formula & space group & case & method & remark & result & measured \\
\hline
MnRhSb & F-43m & (110) surface, 10.6 Å film & WC & - & net spin moment 1.25 μ_B/atom & - \\
InRu2Ta & P4/mmm, #123 & - & PET-MAD-S 1.6 (machine-learned potential) & without LO-TO splitting & ω_max(Γ) 247 1/cm & - \\
chalcostibite CuSbS2 & - & Li substituting for Sb (LiSb), 1 in 8 & r2SCAN & - & a-axis length 6.113 Å; length of lattice vector b 3.773 Å; unit-cell parameter c 14.45 Å; doped-site bond distance d_avg, averaged over the 3 nearest neighbours 2.421 Å; atomic volume change ΔΩ/Ω_0 -0.746 % & - \\
ReTe2 & - & neutral Te-site vacancy (VTe) (site 2 of 4) in a sheet, 36-atom cell, Te-rich & HSE06 & - & E_form 3.46 eV & - \\
Bi2OS2 & Cmme, #67 & Te substituting for S (TeS) (4-fold site), 1 in 12 & r2SCAN+D3(BJ) & doubtful: the cell, or its vacuum, may be too small for this result & doped-site bond distance d_avg, averaged over the 4 nearest neighbours 2.990 Å & - \\
VNa3Br6 & C2, #5 & neutral Na-site vacancy (v_Na) (site 2 of 3), 30-atom cell, from the pure elements & r2SCAN+D3(BJ)-ATM & - & E_form 3.89 eV & - \\
AlGa7N5As3 & Cm, #8 & - & r2SCAN & - & a-axis length 23.88 Å; length of lattice vector b 3.457 Å; unit-cell parameter c 6.005 Å & - \\
Ba2Au6AgZn & C2/m & (010) surface, 13.8 Å film & HSE12s & - & work function Φ 3.92 eV & - \\
ordered IrGa0.2Al0.8 & P4/mmm, #123 & neutral Ir-site vacancy (VIr) (site 2 of 3), 40-atom cell, from the pure elements & MACE-MPA-0 (machine-learned potential) & - & E_form 1.60 eV & - \\
ordered Sn0.5Ge0.25Si0.25 & I212121, #24 & Sb substituting for Sn (SbSn) (next to 2 Ge and 2 Sn), 1 in 16 & r2SCAN+SOC & doubtful: it includes the strain energy of another functional's geometry & substitutional energy 0.40 eV & - \\
AgRaSF & P4/nmm, #129 & Hg substituting for Ag (HgAg), 1 in 8 & HSE06 & - & substitutional energy 1.18 eV & - \\
ordered GeSe0.4Te0.6 & Cm, #8 & neutral Ge-site vacancy (VGe) (site 5 of 5), 30-atom cell, from the pure elements & PBEsol & - & E_form 0.61 eV & - \\
Te & Pm-3m & (311) surface, 10.5 Å film & HSE06 & - & work function Φ 5.01 eV & Te (P3121): work function = 4.95 eV \\
Zn10AuPt4 & C2/m, #12 & neutral Zn self-interstitial (Zn_i), 45-atom cell & r2SCAN+SOC & - & D(E) averaged from about 0.4 eV below to about 0.4 eV above E_F 0.318 states/eV per atom & - \\
TaPdF6 & C2/m, #12 & ultrathin sheet, 1 layer & r2SCAN & - & D(E) averaged from about 0.2 eV below to about 0.2 eV above E_F 0.606 states/eV per atom & - \\
(100) CuNi2Ti surface & Pmmn, #59 & 6.3 Å film & r2SCAN+rVV10 & - & D(E) averaged from about 0.2 eV below to about 0.2 eV above E_F 0.406 states/eV per atom & - \\